compound & symmetry & system & theory & result & measured \\
\hline
Cd₂Mg₅O₇ & C2/m & V_O⁰ (site 3 of 4), 42-site supercell, all Δμ = 0 relative to the elemental phases & DFT-r2SCAN & energy of formation 5.77 eV & - \\
InAlN2 & P3m1 & - & DFT-PBEsol & theoretical band gap 0.64 eV & Al0.5In0.5N (alloy, wurtzite, P63mc): optical gap 2.56 eV (film, sputtered on sapphire, degenerate n-type 10^20-10^21 cm-3, Burstein-Moss shifted) \\
Hf2ZrTiO8 & P-42m & Ta substituting for Zr, 1 in 4 & DFT-PBEsol & lattice parameter a 5.039 angstrom; unit-cell parameter c 5.011 angstrom; mean distance between the dopant and its 8 nearest neighbours 2.153 angstrom; volume change per atom -0.559 % & - \\
(100)-oriented η2-CuAl surface & - & 15.7 Å thin film & DFT-PBE & WF 3.88 eV & - \\
PdAu & P2/m & (001) surface, 4.6 Å film & DFT-PBEsol & WF 5.49 eV & - \\
(010)-oriented Ga₄PAsSb₂ surface & Cm & 6.2 Å thin film & HSE06@PBE & electron affinity 4.60 eV & - \\
scheelite strontium tungsten oxide & I4₁/a & - & HSE06@PBE & theoretical minimum direct energy gap 6.252 eV & - \\
Ni₃IrGeSi₃ & Pm & Al_Si (next to 2 Ge, 1 Ir and 5 Ni), site fraction 1/12 & DFT-r2SCAN & average DOS within approximately ±0.4 eV of the Fermi level 0.267 states/eV per atom & - \\
Ru₂ThGe₂ & I4/mmm & - & DFT-PBEsol & elastic stiffness coefficient c33 260.9 GPa; elastic stiffness coefficient c44 75.78 GPa; Poisson's ratio (Voigt–Reuss–Hill average) 0.306; longitudinal wave velocity of the polycrystalline aggregate 4.995 km s⁻¹; S-wave velocity of the polycrystalline material 2.642 km s⁻¹; θ_D from the mean sound velocity 336.4 K & - \\
matlockite-type BaFCl & P4/nmm & O_F, x_O = 25% & PBEsol+D3(BJ) & total spin magnetic moment of the cell 1 μB; maximum local spin moment 0.773 μB & - \\
AlIn₄PAs₄ & R3m & - & DFT-PBE & average volume per atom 27.7 Å³ per atom & - \\
InGa3Al2N6 & P3m1 & - & MACE-MPA-0 (machine-learned potential) & bulk modulus B 158 GPa & - \\
HfZrO4 & P21 & (001) surface, 10.4 Å film & PET-OMAD-S (machine-learned potential) & surface formation energy 2.26 J/m^2 & - \\
Mn3VAl2B4 & Cm & - & MACE-MPA-0 (machine-learned potential) & formation energy per atom -0.53 eV/atom & - \\
alpha-mercury(I) molybdate & - & 2D form, 2L & rev-vdW-DF2 & E_vac − E_VBM 7.09 eV & - \\
(100)-oriented zirconium(IV) oxide surface & Pca2₁ & 8.0 Å thin film & HSE06@PBE & theoretical minimum direct energy gap 5.625 eV & bulk ZrO2 (monoclinic, P21/c): smallest direct gap 5.3 eV (electron energy loss spectroscopy) \\